Computed values

When a Nb_Cu center in CuNb13O33 in C2/m (in the growth that favours it most) is calculated with r2SCAN with HSE06 band edges (remark: further charges may be stable; By its imaginary polar vibration the perfect crystal would distort at 0 K, and these numbers are for the undistorted form), the formation energy with Fermi level in mid gap is 3.14 eV. When mobile holes (h⁺) in Sn2Sb2Te5 in P-3m1 is calculated with r2SCAN + SOC (remark: The undoped crystal's own electrons and holes change the coefficient by 10 μV/K or more up to 10¹⁸ per cm³ at 300 K, up to 10¹⁹ at 600 K and up to 10²⁰ at 900 K, and the second set's often at heavier doping and lower temperature too. Those values hang on the gap, and on giving electrons and holes the same relaxation time. r2SCAN usually makes a gap too narrow. HSE06 gives these bands a gap of 0.15 eV), the Seebeck coefficient at 300 K (doping 1e+21 per cm³) is 36 μV/K. When mobile electrons in cesium lithium molybdate in F-43m is calculated with HSE06 + SOC, the Seebeck coefficient at 900 K (doping 1e+18 per cm³) is -821 μV/K, the Seebeck coefficient at 900 K (doping 1e+19 per cm³) is -623 μV/K, the Seebeck coefficient at 900 K (doping 1e+20 per cm³) is -425 μV/K and the Seebeck coefficient at 900 K (doping 1e+21 per cm³) is -228 μV/K. We ran r2SCAN+rVV10 with HSE06 band edges on Pbca ZnSb(001) on P21/c Ba2TiO4(001) and found that its valence offset (film less substrate) is 4.10 eV and its conduction offset (film less substrate) is -1.09 eV. We ran r²SCAN on SrPt2Ga5 in Immm and found that its field gradient Vzz (Pt) is 5.27 ×10²¹ V/m² and its field gradient's asymmetry (Pt) is 0.47. When the 197Au Mössbauer parameters of AuTe2S in P-1 is calculated with r2SCAN+rVV10, the quadrupole splitting (Au) is -2.74 mm/s, the field gradient Vzz (Au) is -24.2 ×10²¹ V/m² and the field gradient's asymmetry (Au) is 0.65. When NpOs2Si2 in I4/mmm is calculated with r²SCAN, the field gradient Vzz (Os) is 13.7 ×10²¹ V/m², the field gradient's asymmetry (Os) is 0.09, the quadrupole coupling size (Os) is 285 MHz and the highest NQR line (Os) is 143 MHz. We ran r2SCAN + SOC on NiPt6Sn in P4/mmm and found that its orbital moments (spins along c, Ni) is 0.038 μB and its orbital moments (spins along b, Ni) is 0.040 μB. When NaBr2F8 in I422 is calculated with HSE06, the computed band gap is 0.1 eV. When YbNiIr in Imma is calculated with r²SCAN, the quadrupole coupling size (Ir) is 453 MHz and the highest NQR line (Ir) is 229 MHz. When NbPd9Au2 in P4/mmm is calculated with r²SCAN, the quadrupole coupling size (Au) is 33.6 MHz and the highest NQR line (Au) is 16.8 MHz. When YNb6Cl18 in R-3 is calculated with r2SCAN+rVV10, the energy of formation is -1.8 eV per atom. We ran r²SCAN on NbCrIr2 in P4/mmm and found that its Curie Weiss temperature is -89 K and its magnon bandwidth is 227 meV. When Co2MnO6 in C2/m is calculated with r2SCAN+U+rVV10, the energy of formation is -1.1 eV per atom. We ran r²SCAN on DyHg3 in P63/mmc and found that its width of hyperbolic range is 0.00 eV. We ran r²SCAN on Zr3NiPt2ZnIn2 in Amm2 and found that its field gradient Vzz (Pt) is 34.2 ×10²¹ V/m² and its field gradient's asymmetry (Pt) is 0.32. We ran r²SCAN on amorphous Ti0.9Y0.1O1.95 on SiGe3 (remark: a learned potential made the glass; this method failed its lab check) and found that its insulator density is 3.487 g/cm³ and its insulator's optical permittivity is 4.427. When PtCu2Au in P4/mmm is calculated with r²SCAN, the field gradient Vzz (Au) is 7.29 ×10²¹ V/m², the field gradient's asymmetry (Au) is 0.00, the quadrupole coupling size (Au) is 96.4 MHz and the highest NQR line (Au) is 48.2 MHz. We ran GW (G₀W₀@r2SCAN) on CuZn2AlTe4 in I-42m and found that its computed least direct gap is 2.48 eV, its computed band gap with spin-orbit coupling is 2.30 eV and its computed least direct gap with spin-orbit coupling is 2.30 eV. When chalcopyrite copper indium telluride (on the r2SCAN+rVV10 structure) is calculated with G₀W₀@HSE06, the computed band gap is 1.2 eV. Measurements on CuInTe2 (I-42d) find a band gap of 0.97 eV (single crystal, 293 K, absorption edge from transmission and reflection). When cobalt diphosphide in P2_1/c is calculated with GW (G₀W₀@r2SCAN), the computed least direct gap is 0.80 eV, the quasiparticle weight at valence top is 0.74 and the quasiparticle weight at conduction bottom is 0.70. As measured, it has a band gap of 0.34 eV (powder, temperature dependence of resistivity). We ran r2SCAN+U on AgMo(SO4)2 in C2/m and found that its net moment is 0.0 μB per atom. When CaAu4Si2 in Cmmm is calculated with r²SCAN, the field gradient Vzz (Si) is 0.86 ×10²¹ V/m². We ran r2SCAN+rVV10 on the 121Sb Mössbauer spectrum of CaLaSb in I4/mmm and found that its quadrupole coupling (Sb) is 0.38 mm/s and its field gradient Vzz (Sb) is -0.87 ×10²¹ V/m². We ran r²SCAN on BaSr2RuO5 in Immm and found that its fastest magnon speed is 5.5 km/s. We ran r2SCAN0 on V2CAs MAX phase and found that its energy of formation is -0.6 eV per atom. We ran r2SCAN with HSE06 band edges on Nb on Te's site in K2TeO3 in P-3 (in the growth that favours it most) and found that its formation energy with Fermi level in mid gap is 1.46 eV. We ran r²SCAN on Sc3IrIn3Si2 in P-62m and found that its quadrupole coupling size (Ir) is 101 MHz and its highest NQR line (Ir) is 50.3 MHz. We ran r²SCAN on CaNi5Ge3 in P4/mbm and found that its universal anisotropy index is 0.49. When Nb on Ce's site in CeSiO4 in I41/amd (in the growth that favours it most) is calculated with r2SCAN with HSE06 band edges (remark: further charges may be stable), the formation energy with Fermi level in mid gap is -0.18 eV. We ran r2SCAN + SOC on CuCoMnO4 in P4_122 and found that its magnetic anisotropy constant is -0.040 MJ/m³ and its magnetic anisotropy energy is -0.017 meV per magnetic atom. We ran r²SCAN on VRuRhPt in Pmmm and found that its field gradient's asymmetry (Ru) is 0.14.